{"compound": "Zn3CdSe2Te2", "space_group": "Pm, monoclinic", "method": "DFT (LDA)", "remark": "doubtful", "harmonic average of the effective mass of holes over crystal directions [m_0]": 0.444}
{"compound": "Al3AsSb2", "space_group": "I-4m2, tetragonal", "method": "DFT-r2SCAN", "harmonic average of the effective mass of holes over crystal directions [m_0]": 0.213}
{"compound": "NbWS2Se2", "space_group": "Pm", "system": "+0.75% uniaxial strain along [010]", "method": "PBE+D3(BJ)", "largest S–ligand distance in the first coordination shell [Å]": 2.442, "mean lateral strain ε_lat [%]": -0.147}
{"compound": "In2PAs", "space_group": "R3m", "system": "-1.2% biaxial strain in the (0001) plane", "method": "r2SCAN+rVV10", "remark": "doubtful: it includes the strain energy of another functional's geometry", "strain energy Es [meV per atom]": -4.492}
{"compound": "anatase-type zirconium dioxide", "method": "DFT-PBEsol", "remark": "without LO-TO splitting", "highest optical phonon frequency at Γ [cm⁻¹]": 618, "measured": "ZrO2 (monoclinic, P21/c): highest zone-centre phonon 753 cm⁻¹ (powder, Raman spectroscopy)"}
{"compound": "ScBiSe2Te", "space_group": "R3m", "method": "PBE+D3(BJ)", "harmonic average of the effective mass of holes over crystal directions [m_0]": 0.246, "modulus of rigidity (Hill average) [GPa]": 25.06, "VRH-averaged elastic modulus E [GPa]": 62.42, "c11 [GPa]": 84.34, "c12 [GPa]": 23.31}
{"compound": "RuTiBa2O6", "space_group": "P4/mmm, tetragonal", "system": "(001) in-plane biaxial strain of -1%", "method": "DFT-PBEsol", "unit-cell parameter a [Å]": 3.923, "c lattice constant [Å]": 8.045, "mass density [g/cc]": 6.967, "average nearest-neighbor distance [Å]": 2.129, "minimum distance from Ti to its nearest neighbors [Å]": 1.962, "largest Ti–ligand distance in the first coordination shell [Å]": 1.985}
{"compound": "BaSrCoNiO5", "space_group": "Pmmm", "system": "at 8 GPa", "method": "DFT-PBE", "largest Ba–ligand distance in the first coordination shell [Å]": 2.744, "volume strain εV [%]": -5.820}
{"compound": "PdNiSi2", "space_group": "Pmn2_1, orthorhombic", "method": "PET-OMat-S (machine-learned potential)", "modulus of rigidity (Hill average) [GPa]": 55.39, "VRH-averaged elastic modulus E [GPa]": 147.9, "Poisson's ratio (Hill)": 0.335, "longitudinal acoustic velocity (polycrystalline average) [km s⁻¹]": 5.761, "polycrystalline transverse sound velocity [km s⁻¹]": 2.868, "ΘD (elastic) [K]": 401.0}
{"compound": "VTiO4", "space_group": "I-4m2, tetragonal", "system": "uniaxial strain ε = +3.6% along [001]", "method": "DFT-r2SCAN", "DOS within ~0.2 eV of EF [states/eV per atom]": 0.574, "degree of spin polarisation around EF [%]": 100, "largest local spin magnetic moment μ_spin [μB]": 1.069}
{"compound": "lithium selenate", "space_group": "Cmcm, orthorhombic", "system": "in the Li2SO4 lattice", "method": "DFT-PBE", "harmonic average of the effective mass of holes over crystal directions [m_0]": 1.950}
{"compound": "BiSbSeTe2", "system": "2D sheet, strained +1.5% along both in-plane axes", "method": "PBE0@PBE", "calculated Eg [eV]": 1.6}
{"compound": "bismuth ferrite", "space_group": "R3c, rhombohedral", "system": "(0001) in-plane biaxial strain of -1%", "method": "DFT-PBE", "remark": "not the ground state; doubtful", "strain energy Es [meV per atom]": 2.033, "half-trace of the in-plane stress tensor (compression negative) [GPa]": -2.656}
{"compound": "Ge4S5Se3", "space_group": "P3m1, trigonal", "system": "in the Sn4S5Se3 lattice", "method": "PBE+D3(BJ)", "average nearest-neighbor distance [Å]": 2.555, "average Ge-site bond length (6 nearest neighbors) [Å]": 2.558}
{"compound": "HfNbSi2C4", "space_group": "P3m1", "method": "PET-MAD-S 1.6 (machine-learned potential)", "atomic volume [Å^3/atom]": 13}
{"compound": "GaTa3", "space_group": "Cmmm, orthorhombic", "method": "LAK", "atomic volume [Å^3/atom]": 18}
{"compound": "GaAl2P3", "space_group": "Imm2, orthorhombic", "method": "PET-MAD-S 1.6 (machine-learned potential)", "formation energy per atom [eV atom⁻¹]": -0.7}
{"compound": "Mg4Zn3O7", "space_group": "C2/m", "system": "C2/m order with 48% unlike pairs", "method": "DFT-PBEsol", "ΔE relative to the Cm configuration [meV per atom]": 0.128}
{"compound": "AlInPSb", "space_group": "R3m, rhombohedral", "system": "(0001) in-plane biaxial strain of +2%", "method": "SevenNet-l3i5 (machine-learned potential)", "strain energy Es [meV per atom]": 6.756, "half-trace of the in-plane stress tensor (compression negative) [GPa]": 1.862}
{"compound": "Re2Mo2S5Se3", "system": "sheet", "method": "DFT-PBE", "remark": "doubtful", "IP [eV]": 4.4}
{"compound": "forsterite (magnesium orthosilicate)", "method": "HSE06@PBE", "calculated Eg [eV]": 6.6, "measured": "band gap 7.8 eV (forsterite)"}
{"compound": "Pb4SSe3", "space_group": "P4/mmm, tetragonal", "system": "uniaxial strain ε = -3% along [001]", "method": "DFT-PBE", "atomic volume [Å^3/atom]": 28}
{"compound": "Sn2SSe3", "space_group": "P3m1", "system": "at 6 GPa", "method": "PBE+D3", "remark": "doubtful: the gap is so narrow that the bands may be crossed or inverted", "calculated smallest valence-to-conduction band gap at the same k-point [eV]": 0.470}
{"compound": "GaIn3TeSe3", "space_group": "P3m1, trigonal", "system": "uniaxial strain ε = +1% along [11-20]", "method": "PBE+D3(BJ)", "atomic volume [Å^3/atom]": 29}
{"compound": "Mo4STe7", "space_group": "P3m1, trigonal", "system": "(0001) in-plane biaxial strain of -2.4%", "method": "rev-vdW-DF2", "out-of-plane strain normal to (0001) [%]": 1.341}
{"compound": "In6SbAs5", "space_group": "P3m1", "method": "B3LYP", "remark": "doubtful: the run may have ended in a false, metastable or unconverged electronic or spin state", "calculated smallest valence-to-conduction band gap at the same k-point [eV]": 0.553}
{"compound": "cobalt disilicide", "space_group": "I4/mmm, tetragonal", "system": "pressure: 4 GPa", "method": "DFT-r2SCAN", "DOS within ~0.2 eV of EF [states/eV per atom]": 0.277, "average vF [10⁵ m/s]": 7.033}
{"compound": "Mg3Al2N4", "space_group": "C2/c", "system": "+3% biaxial strain in the (100) plane, other dimensions held", "method": "DFT (LDA)", "remark": "doubtful", "harmonic average of the effective mass of holes over crystal directions [m_0]": 0.679}
{"compound": "pyrochlore lanthanum dititanate", "space_group": "Fd-3m, cubic", "method": "DFT-PBEsol", "formation energy per atom [eV atom⁻¹]": -3.4}
{"compound": "PdK2C2", "space_group": "P-3m1, trigonal", "system": "uniaxial strain ε = -1.2% along [0001]", "method": "vdW-DF-cx", "min. optical phonon freq. at Γ (imag. as negative) [cm⁻¹]": 49.82}
{"compound": "SnCuAg", "space_group": "I4mm, tetragonal", "method": "MS2", "remark": "doubtful: it includes the strain energy of another functional's geometry", "formation energy per atom [eV atom⁻¹]": 0.0}
{"compound": "BiRb3SbCl9", "space_group": "P3m1, trigonal", "method": "HSE06@PBE", "calculated smallest valence-to-conduction band gap at the same k-point [eV]": 3.598}